Within TPSS, AuGaSeTe [R3m] ((0001) in-plane biaxial strain of +1%) is found to have a computed bandgap of 0.00 eV.

Within PET-MAD-S 1.6+D3(BJ) (machine-learned potential), ordered GaSe₀.₅S₀.₅ [P3̄m1] is found to have a B0 of 37 GPa.

AgAl₂Co [P4/mmm] was studied in SevenNet-l3i5 (machine-learned potential) (remark: without LO-TO splitting), where its highest-frequency Γ mode without LO–TO splitting equals 342 cm^-1.

Within PBEsol, cuprite-type silver oxide ((110) plane strained biaxially by +1.6%, remaining dimensions unchanged) (remark: without LO-TO splitting) is found to have a highest-frequency Γ mode without LO–TO splitting of 538 cm^-1. Measurements on unstrained Ag2O (Pn-3m) find a highest zone-centre phonon of 540 cm⁻¹ (powder, 300 K, far-infrared absorption).

Co₃Ru₃TaTi [P4mm] was studied in r2SCAN, where its atomic volume equals 12.9 A^3/atom.

Within PBE, AlC₃RuTi₅ [R3m] (+3% [0001] uniaxial strain) is found to have a D(E) averaged from about 0.2 eV below to about 0.2 eV above EF of 0.477 states/eV per atom, a ΔE vs. the undeformed cell of 10.12 meV per atom and a uniaxial stress (tension positive) of 7.929 GPa.

Within GLLB-SC, Al2B2N3P [Pmm2] (at 2 GPa) is found to have a me* of 0.44 mₑ.

MgO₄Sc₂ [R3m] (pressurized to 2.5 GPa) was studied in PBEsol (remark: without LO-TO splitting), where its highest-frequency Γ mode without LO–TO splitting equals 666 cm^-1.

CKPTi₂ [P4mm] ((110) in-plane biaxial strain of -0.75%) was studied in PBEsol, where its atomic volume equals 21.2 A^3/atom.

Hf2TiS6 [P-3m1] (+1.6% biaxial strain in the (0001) plane) was studied in optB88-vdW (remark: doubtful), where its me* equals 1.04 mₑ.

Within rigid-ion Morse (force field), anatase-type tin dioxide ((001) in-plane biaxial strain of +2.4%) is found to have a ΔE vs. the undeformed cell of 16.56 meV per atom and an average in-plane normal stress (+ tensile, − compressive) of 8.098 GPa.

Mo₂S₆W [Cm] (+1.5% [010] uniaxial strain) was studied in GFN1-xTB (tight binding) (remark: doubtful: it relaxed to a cell whose proportions differ from the given one's by over 8%), where its ΔE vs. the undeformed cell equals 1.872 meV per atom and its uniaxial stress (tension positive) equals 2.257 GPa.